DFT results

crystal  space group  case  measured  theory  result
Hf₃W₂ReGe₃  Amm2  -  -  r2SCAN meta-GGA  calculated E_gap 0.0 eV
Li₃B₂C₄  P-6m2  -  -  r2SCAN meta-GGA  energy relative to competing phases 86 meV/atom; electronic DOS g(E_F) 0.05 per eV per atom
BiCdO₂I  P2₁/m  -  -  r2SCAN+D4  net magnetization 0.0 μ_B/atom
BiInO3  R3c  -  -  DD-r2SCANH with spin-orbit coupling  energy by which the lowest direct gap exceeds the band gap with the DD-r2SCANH functional 0.18 eV
gamma′-GaSe  R-3m  -  GaSe (P63/mmc): volume 24.24 Å³/atom (diffraction)  optB88-vdW  volume 26 Å³ per atom
AuTlPb  F-43m  -  -  anisotropic Eliashberg theory in PBEsol  superconducting critical temperature T_c (anisotropic Migdal–Eliashberg) 1.5 K
LuGeTe₄  Cmcm  -  -  r2SCAN+D4  volume 31 Å³ per atom
Y₂PSe  P4/mmm  -  -  r2SCAN meta-GGA  ρ(300 K) for 8 nm × 8 nm wire from r2SCAN 29.8 μΩ-cm; electron–phonon resistivity ρ_e-ph at room temperature times mass density 88.6 μΩ cm g/cm³
BaHgO₂  R-3m  -  -  r2SCAN meta-GGA  highest Γ-point phonon frequency without LO–TO splitting 643 cm-1; position of the strongest Raman peak between 120 and 400 cm⁻¹ 197 cm-1; Raman scattering efficiency of the strongest peak in the 120–400 cm⁻¹ range 581.5 10⁻⁹ per cm and steradian; combined scattering efficiency of all Raman peaks from 120 to 400 cm⁻¹ (longitudinal optical phonons omitted) 581.5 10⁻⁹ per cm and steradian; area of the dominant Raman band in the 120–400 cm⁻¹ window normalised to the whole-spectrum area 61 %
WSeBr4  P-1  -  -  HSE06 hybrid DFT  calculated E_gap 1.9 eV
Cs₃Sc₂Cl₉  R-3c  -  -  r2SCAN+rVV10  orientation-averaged dn/dp 36.36 10⁻³ per GPa; maximum stress-optic coefficient 7.4 per TPa; maximum acousto-optic figure of merit M_2 for longitudinal waves 22.98 10⁻¹⁵ s³/kg; Brillouin figure (n⁷p²/ρv)_max 278.1 10⁻⁹ m² s/kg
CaCu₄Al₈  I4/mmm  -  -  r2SCAN+rVV10  net magnetization 0.0 μ_B/atom
RuOsSi₂  P2₁  -  -  r2SCAN meta-GGA  formation enthalpy -0.5 eV atom⁻¹
LiF  P6₃/mmc  -  LiF (Fm-3m): formation enthalpy -616 kJ/mol (298 K)  r2SCAN meta-GGA  formation enthalpy -3.1 eV atom⁻¹
LuIn₆P₇S₂₈  I-4  -  -  r2SCAN+rVV10  calculated density 3.23 g cm⁻³; energy relative to competing phases 32 meV/atom; cohesive energy (E_coh) 3.69 eV atom⁻¹
KNaNb₂N₄  I-4  temperature: 300, bands: hse06, carriers: holes, doping: 19  -  phonons at Γ and the response to a field (r2SCAN)  relative permittivity ε_r (static, AMSET input) 14.8; effective energy of the polar optical phonons 56 meV